* LiNbO3-type zinc metatitanate [R3c, no. 161]: QSGW calculated electronic band gap 5.80 eV [lab value: ZnTiO3 (R-3): band gap = 3.1 eV]
* Si3B4O12 [Fdd2, no. 43]: HSE06 hybrid DFT calculated electronic band gap 7.99 eV
* NaMnAs (sodium manganese arsenide) [P4/nmm, no. 129]: HSE06 hybrid DFT calculated electronic band gap 1.63 eV
* La2AcRhO7 (lanthanum actinium rhodium oxide) [Cmcm, no. 63]: HSE06 hybrid DFT calculated electronic band gap 0.97 eV
* AgCuB2Se4 [I-4]: HSE06 hybrid DFT calculated electronic band gap 2.64 eV
* Sr2SiB2O7 [P-421m, no. 113]: HSE06 hybrid DFT calculated electronic band gap 6.96 eV
* Sc2O2Se [P-3m1, no. 164]: DD-RSH-CAM with spin-orbit coupling calculated electronic band gap 2.43 eV
* CdGa4Bi4S (cadmium gallium bismuth sulfide) [R3m, no. 160]: r2SCAN+rVV10 calculated electronic band gap 0.00 eV
* Zn3Ge2Te5 [Cm]: r2SCAN+rVV10 calculated electronic band gap 1.01 eV
* LiNi7O8 (lithium nickel oxide) [Cmmm, no. 65]: r2SCAN meta-GGA calculated electronic band gap 0.40 eV
* Cd2ZnBe7Te10 (cadmium zinc beryllium telluride) [P1, no. 1]: HSE06 hybrid DFT calculated electronic band gap 2.84 eV
* LiGe3N4 [Imm2, no. 44]: r2SCAN+rVV10 calculated electronic band gap 3.14 eV
* β-diplatinum silicide: r2SCAN meta-GGA calculated electronic band gap 0.00 eV
* boron phosphide (BP) [P63mc, no. 186]: DD-r2SCANH calculated electronic band gap 2.10 eV [lab value: BP (phase not stated): band gap = 2.1 eV (indirect, approximate)]
* wurtzite BeO [P63mc]: GGA-PBEsol calculated electronic band gap 7.51 eV [lab value: band gap = 10.6 eV (wurtzite)]
* RhLiGeO4 [Imma, no. 74]: HSE06 hybrid DFT calculated electronic band gap 3.68 eV
* NOP2F11 [P1, no. 1]: HSE06 hybrid DFT calculated electronic band gap 4.87 eV
* Al2MoO6 (aluminum molybdenum oxide) [P42/mnm, no. 136]: r2SCAN+U calculated electronic band gap 1.49 eV
* CaTaNbO4 (calcium tantalum niobium oxide) [Pmc21, no. 26]: HSE06 hybrid DFT calculated electronic band gap 2.16 eV
* ordered Ga0.25Al0.75N [Pmn21, no. 31]: HSE06 hybrid DFT calculated electronic band gap 4.98 eV [lab value: Ga0.25Al0.75N (alloy, wurtzite, P63mc): band gap = 5.25 eV (film, 300 K, deep-UV photoluminescence)]
* Cs2Te2S [Pnma, no. 62]: DD-RSH-CAM with spin-orbit coupling calculated electronic band gap 2.20 eV
* zinc selenite (ZnSeO3) [Pnma, no. 62]: r2SCAN+D4 calculated electronic band gap 4.19 eV
* TlRuI3 [Pnma]: r2SCAN+rVV10 calculated electronic band gap 1.03 eV
* intermetallic Au4Be3 [P4/mmm, no. 123]: r2SCAN meta-GGA calculated electronic band gap 0.00 eV